DFT results

| Formula | Space group | System | Theory | Remark | Result | experimental value |
|---|---|---|---|---|---|---|
| tetragonal FeNiAl₂ | P4/mmm | - | r²SCAN | - | formation energy from the elements -0.4 eV atom⁻¹ | AlFe0.5Ni0.5 (alloy, Pm-3m): formation enthalpy -89 kJ/mol (high-temperature direct synthesis calorimetry) |
| orthorhombic KMn₃CuP₃ | Pmm2 | - | r²SCAN | the magnetic order is undecided | largest atomic magnetic moment 3.70 Bohr magnetons; saturation magnetization 0.31 T; abs(P(EF)) 77 %; FM stabilisation energy against the most favourable competing order -211 meV per magnetic atom | - |
| cubic K₂MnCl₆ | Fm-3m | - | GGA-PBE | - | formation energy from the elements -1.5 eV atom⁻¹ | - |
| trigonal AlV₂F₉ | P-3m1 | - | r²SCAN+U | - | largest atomic magnetic moment 1.53 Bohr magnetons; saturation magnetization 0.00 T; FM stabilisation energy against the most favourable competing order -5 meV per magnetic atom | - |
| NiF3 | P-1 | - | r²SCAN+U | - | largest atomic magnetic moment 1.63 Bohr magnetons; saturation magnetization 0.27 T; FM stabilisation energy against the most favourable competing order 11 meV per magnetic atom | - |
| orthorhombic ScTa₂B₄ | Immm | - | GGA-PBE | - | volume per atom 11 Å³/atom | - |
| monoclinic RbNaSi₂H₆ | Cm | - | r²SCAN | - | compression modulus 10 GPa | - |
| monoclinic LiH₅TeO₆ | Pc | - | r²SCAN+rVV10 | - | volume per atom 8 Å³/atom | - |
| spinel MnSc₂Se₄ | - | - | r²SCAN+rVV10 | - | mass density 4.51 g/cm^3; formation energy ΔEcp relative to the most competing phases 4 meV per atom; cohesive energy Ec 4.92 eV atom⁻¹ | - |
| corundum-type Co₂O₃ | - | - | r²SCAN+rVV10 | - | mass density 6.59 g/cm^3; formation energy ΔEcp relative to the most competing phases -50 meV per atom; cohesive energy Ec 5.09 eV atom⁻¹ | Co2O3 (phase not stated): density 5.18 g/cm³ (given as specific gravity) |
| trigonal Ti₅Ru₇Sn₃ | P3m1 | - | r²SCAN | - | compression modulus 207 GPa | - |
| Rb2TlCuF6 | Fm-3m | - | r²SCAN | - | largest atomic magnetic moment 1.03 Bohr magnetons; saturation magnetization 0.00 T; FM stabilisation energy against the most favourable competing order -108 meV per magnetic atom | - |
| trigonal Fe₂Ru(CN)₆ | P-31m | - | r²SCAN | - | mass density 3.00 g/cm^3; formation energy ΔEcp relative to the most competing phases 244 meV per atom; cohesive energy Ec 5.80 eV atom⁻¹ | - |
| hexagonal Na₅LiSb₂ | P-6m2 | start: r²SCAN | GW (G₀W₀@r²SCAN) | - | calculated band gap 1.6 eV | - |
| tetragonal LiCuS | P4/nmm | - | r²SCAN | - | mass density 3.95 g/cm^3; formation energy ΔEcp relative to the most competing phases 55 meV per atom; cohesive energy Ec 3.62 eV atom⁻¹ | - |
| hexagonal LaPt₄Cd | P6₃mc | - | r²SCAN | - | magnetization M 0.0 Bohr magnetons per atom | - |
| tetragonal FeCoRuP | P4/nmm | - | r²SCAN | the magnetic order is undecided | largest atomic magnetic moment 3.13 Bohr magnetons; saturation magnetization 0.00 T; abs(P(EF)) 0.0 %; FM stabilisation energy against the most favourable competing order -1 meV per magnetic atom | - |
| Co2TaAl | Fm-3m | compare: mixture | PBEsol against the same mixture | - | PBEsol energy relative to the mixture of competing phases -72 meV per atom | - |
| CrMnCo4Si2 | P4/mmm | - | GGA-PBE | - | volume per atom 11 Å³/atom | - |
| ThMnCo4 | Cmmm | - | r²SCAN | - | mass density 9.65 g/cm^3; cohesive energy Ec 4.77 eV atom⁻¹; density of states at the Fermi level 0.69 per eV per atom | - |
| TiMnNi2Ga2 | P63/mmc | - | r²SCAN | - | magnetization M 0.4 Bohr magnetons per atom | - |
| monoclinic Li₃BaMg | Cm | - | r²SCAN | - | formation energy from the elements 0.0 eV atom⁻¹ | - |
| LiAgO | I4/mmm | - | GGA-PBE | - | mass density 5.29 g/cm^3; formation energy ΔEcp relative to the most competing phases 3 meV per atom; cohesive energy Ec 3.45 eV atom⁻¹ | - |
| monoclinic GdNi₂B₂ | C2/c | - | r²SCAN | - | mass density 8.07 g/cm^3; formation energy ΔEcp relative to the most competing phases -34 meV per atom; cohesive energy Ec 5.69 eV atom⁻¹; density of states at the Fermi level 0.43 per eV per atom | - |